Computed values

formula; symmetry; case; functional; remark; result; measured
orthorhombic BaPtGa; Pnma; wavelength: 633, thickness: 10; PBE; -; "minimum plasma energy over polarizations 2.58 eV; reflectance (633 nm) 56 %; −ε′/ε″ (633 nm) 0.25; L* colour parameter 77; a* 1; CIE b* 5"; -
rhombohedral Li2SnTeO6; R3; -; HSE06; -; formation energy -1.58 eV per atom; -
hexagonal Ti2V2AlC2N; P63/mmc; -; r2SCAN; -; "charge-current spin polarization Pj (majority spin positive) 0.0 %; lowest plasma frequency ωp along any direction 1.10 eV; max. eigenvalue of the ωp tensor 1.31 eV; bulk resistivity times mean free path, ρ0λ 62.6 10⁻¹⁶ Ω m²; ρλ along the best axis 54.5 10⁻¹⁶ Ω m²; highest ρλ among the transport axes 89.6 10⁻¹⁶ Ω m²"; -
YAcSe3; Pnma; -; r2SCAN; -; net magnetization 0.00 μ_B/atom; -
tetragonal yttrium diselenide; P4/nmm; -; r2SCAN; -; net magnetization 0.00 μ_B/atom; -
RhSi; Pnma; -; r2SCAN; -; "density 7.96 g cm⁻³; formation energy ΔEcp relative to the most competing phases -49 meV per atom; cohesive energy (E_coh) 5.90 eV per atom; Fermi-level density of states 0.27 per eV per atom"; density = 8.071 g/cm³ (MnP type, X-ray density)
rhombohedral Ba2AcSbO6; R-3; -; HSE06; -; calculated electronic band gap 5.49 eV; -
trigonal Sc2Mg6SnC; P3m1; -; r2SCAN; -; net magnetization 0.05 μ_B/atom; -
GaIBr2Cl2; P2/c; -; rev-vdW-DF2; -; volume per atom 33.7 A^3/atom; -
cubic MgPd6Pb; Fm-3m; -; r2SCAN; -; "ρph(300 K) along the best-conducting direction (r2SCAN) 17.79 uOhm cm; r2SCAN electrical resistivity anisotropy ratio (max/min) 1; r2SCAN electron-phonon resistivity at 77 K in the Ziman approximation 3.49 uOhm cm; r2SCAN phonon-limited TCR at room temperature 0.35 % per K; Drude relaxation time at room temperature 16.9 fs; Drude plasma frequency calculated with r2SCAN 4.04 eV"; -
rhombohedral Na3AuTe2; R-3c; -; r2SCAN+rVV10; -; formation energy -0.85 eV per atom; -
orthorhombic Mg2Cu; Pnma; wavelength: 633, thickness: 10; r2SCAN, from the optical spectrum; -; Drude plasma frequency 6.80 eV; -
rhombohedral Sn3PI3; R3m; -; HSE06; -; calculated electronic band gap 1.19 eV; -
hexagonal Sr6CaH12Br2; P-6; -; r2SCAN; without LO-TO splitting; highest optical phonon frequency at Γ 1086 1/cm; -
tetragonal Th2Pd2Se; I4/mmm; wavelength: 633, thickness: 10; r2SCAN+rVV10; -; "CIELAB chroma 6; α_sol (flat surface) 46 %; luminous transmittance in daylight (10 nm film) 33 %; hyperbolic bandwidth 0.57 eV; reflectivity difference ΔR between polarisations at λ = 633 nm 7 points"; -
hexagonal BaAuSi; P-6m2; -; PBE; -; volume per atom 27.5 A^3/atom; -
rhombohedral LaThC2; R-3m; -; r2SCAN; -; formation energy -0.12 eV per atom; -
SrUO4; Cmmm; -; r2SCAN; -; "density 6.59 g cm⁻³; cohesive energy (E_coh) 6.46 eV per atom"; -
cubic La3GaO; Pm-3m; -; PBEsol; -; "mean linear thermal expansion coefficient at room temperature (full QHA, PBEsol) 10.8 ppm/°C; proportion of the positive thermal expansion contribution cancelled by negative-Grüneisen phonons at room temperature in PBEsol 0.0 %; absolute value of the thermal pressure coefficient at room temperature (PBEsol) 2.27 MPa/K"; -
hexagonal lithium phosphide; P63/mmc; -; LDA; -; volume per atom 13.7 A^3/atom; volume = 14.63 Å³/atom (167 K, diffraction)
rhombohedral Ba3LaP3; R3c; -; HSE06; -; calculated electronic band gap 1.54 eV; -
orthorhombic KCuTiS3; Cmcm; -; r2SCAN; -; net magnetization 0.00 μ_B/atom; -
cristobalite-type phosphorus oxynitride; I212121; -; r2SCAN; -; "density 2.72 g cm⁻³; cohesive energy (E_coh) 4.96 eV per atom"; -
BaTc4Sb12; Im-3; -; a learned potential, Reuss's bound at 300 K, on a structure that the potential relaxed and DFT didn't; -; MLFF Reuss bound on the bulk modulus at room temperature 92.6 GPa; -